First-principles data

According to r²SCAN, Na3PaS4 [Cmmm] has a mean Bader basin volume (Na) of 9.3 Å³, a mean Bader basin volume (Pa) of 18.9 Å³ and a mean Bader basin volume (S) of 34.1 Å³.
At the r²SCAN+rVV10 shifted to the HSE06 gap level, C5H10Cl3MoO2 [P-1] shows a refractive index at long wavelengths of 1.76, an electronic permittivity of 3.08, a refractive index at 589 nm of 1.79, a birefringence at long wavelengths of 0.085, a birefringence at 589 nm of 0.098 and a Abbe number of 26.
At the r²SCAN level, Pt14PdMg [P4/mmm] shows a plasma frequency of 5.44 eV, a rms Fermi velocity of 3.41 ×10⁵ m/s, a resistivity times mean free path of 6.39 ×10⁻¹⁶ Ω m², a lowest plasma frequency of 5.20 eV, a highest plasma frequency of 5.56 eV and a resistivity times mean free path along best axis of 6.27 ×10⁻¹⁶ Ω m².
According to r²SCAN, YbRhIn [Pnma] has a states at Fermi level with spin-orbit coupling of 2.04 per eV per atom.
According to r²SCAN, ZrPuCuS4 [Imma] has a site moments (Pu) of 4.60 μB and a site moments (Zr) of 0.07 μB.
According to r²SCAN, Zn4Au9 [I4/m] has a theoretical band gap of 0.0 eV.
According to r²SCAN, PtLa2Ge3 [Fmmm] has a theoretical band gap with spin-orbit coupling of 0.00 eV.
At the r²SCAN+rVV10 level, IrLa8As3Te4 [R-3m] shows an energy of formation of -1.7 eV/atom.
At the r²SCAN level, Rh3GdSi2 [P6/mmm] shows an elastic constant (C11) of 324 GPa, an elastic constant (C12) of 86.5 GPa, an elastic constant (C13) of 126 GPa, an elastic constant (C33) of 382 GPa and an elastic constant (C44) of 97.3 GPa.
At the r²SCAN level, Cu9Mg2Nd [P63/mmc] shows a states at the Fermi level of 0.37 per eV per atom.
At the r²SCAN level, TaYbH7 [P21/m] shows an interband ε2 (3 eV) of 1.5 and an interband ε2 (5 eV) of 3.3.
According to r²SCAN, BiKO2 [C2/c] has a mean Bader basin volume (K) of 19.3 Å³, a mean Bader basin volume (Bi) of 23.8 Å³ and a mean Bader basin volume (O) of 16.7 Å³.
According to r²SCAN, Sr7Ba2 [P-31m] has a log moment slope with log volume of 1.56 and a hydrostatic bulk modulus of 10.6 GPa.
At the r²SCAN level, Zn3Ag2Cu [Cmmm] shows an electrons per atom (filled shells, Cu 3d) of 9.8, a band centre from the Fermi level (filled shells, Cu 3d) of -3.35 eV, an electrons per atom (filled shells, Ag 4d) of 9.9, a band centre from the Fermi level (filled shells, Ag 4d) of -5.44 eV, an electrons per atom (filled shells, Zn 3d) of 10 and a band centre from the Fermi level (filled shells, Zn 3d) of -7.80 eV.
Experiment gives SiO2 (P42/mnm) an optical gap of 8.75 eV (single crystal, 290 K, optical absorption threshold). At the r²SCAN level, silicon dioxide [Imma] shows a theoretical least direct gap of 6.19 eV.
At the r²SCAN level, ThPtAs [P3m1] shows a volume of 22 Å³/atom.